Computed values

crystal, symmetry, system, functional, remark, highest zone-center phonon [cm⁻¹], measured
Cu₂LiP₂, No. 139, -, PBEsol, without LO-TO splitting, 525, -
Na₂K₃RbAs₂, No. 156, "-3% uniaxial strain along [11-20], other dimensions held", r2SCAN, without LO-TO splitting, 180, -
Fr2AsCl5, I4mm, +0.75% biaxial strain in the (001) plane, PBEsol, without LO-TO splitting, 360, -
beta-MnB, -, -, HSE06, doubtful; without LO-TO splitting, 816, -
SiP, No. 164, -0.5% biaxial strain in the (0001) plane, r2SCAN+D3(BJ), without LO-TO splitting, 566, unstrained SiP (Cmc21): highest zone-centre phonon = 554 cm⁻¹ (polarised Raman)
RuPbTeO₆, No. 149, -, MACE-MPA-0 (machine-learned potential), without LO-TO splitting, 569, -
GeSbTe3, R3m, "-2.4% uniaxial strain along [1-100], other dimensions held", rVV10, without LO-TO splitting, 175, -
Ga₅InP₃Sb₃, No. 156, -2% biaxial strain in the (11-20) plane, PET-MAD-S 1.6 (machine-learned potential), without LO-TO splitting, 377, -
HfNb2, P-6m2, -, MACE-MPA-0 (machine-learned potential), without LO-TO splitting, 141, -
Pt8SnGe, C2/m, -, MACE-MPA-0 (machine-learned potential), without LO-TO splitting, 226, -
δ-Al₃Pd₂, -, at 1.5 GPa, PBEsol, without LO-TO splitting, 346, -
AlB2-type ScB₂, -, -, HSE06, without LO-TO splitting, 826, -
W2IrRh, P4/mmm, -, PBEsol, without LO-TO splitting, 192, -
FeCeGe₃, No. 107, -, r2SCAN, without LO-TO splitting, 325, -
Si3Ge7, R3m, -, GFN1-xTB (tight binding), without LO-TO splitting, 423, -
Sc₄HgAs₄Se, No. 160, -, HSE06, without LO-TO splitting, 306, -
CuPtW, No. 129, -1% biaxial strain in the (110) plane, PBEsol, without LO-TO splitting, 244, -
GeSi₄C, No. 8, -, PBEsol, without LO-TO splitting, 723, -
MnSTe, No. 216, -, PBEsol, without LO-TO splitting, 479, -
TiAs₂S₆, No. 146, -, rVV10, without LO-TO splitting, 371, -
Al₃CuAgLa, No. 187, -, PBEsol, without LO-TO splitting, 401, -
ceria (CeO2), Fm-3m, +0.5% biaxial strain in the (111) plane, PET-OMat-S+D3(BJ) (machine-learned potential), without LO-TO splitting, 426, "unstrained CeO2 (cubic fluorite, Fm-3m): highest zone-centre phonon = 462 cm⁻¹ (powder, Raman spectroscopy)"
Zn3HgS3Te, Pmm2, on the lattice of Cd3HgS3Te, PBEsol, without LO-TO splitting, 240, -
CuW₂, No. 164, -, HSE06, without LO-TO splitting, 200, -
GeSi₁₀C, No. 156, -3% biaxial strain in the (0001) plane, SOGGA, without LO-TO splitting, 714, -
ordered AlAs₀.₇₅Sb₀.₂₅, No. 160, -, MACE-MPA-0 (machine-learned potential), without LO-TO splitting, 354, -
Al₃ZnSr₂, No. 8, -, PET-OMat-S (machine-learned potential), without LO-TO splitting, 284, -
AgLiBeGeS₄, No. 82, -, PBEsol, without LO-TO splitting, 565, -
cubic BaF2, Fm-3m, started as C2/m, r2SCAN, without LO-TO splitting, 244, "highest zone-centre phonon = 240.9 cm⁻¹ (fluorite, single crystal, 300 K, Raman spectroscopy)"
SnCuTi₂, No. 123, -, r2SCAN, without LO-TO splitting, 304, -
Ta3Hg, Pm-3n, -, HISS, without LO-TO splitting, 240, -
CsFr₂H₃, No. 139, -, PBEsol, without LO-TO splitting, 591, -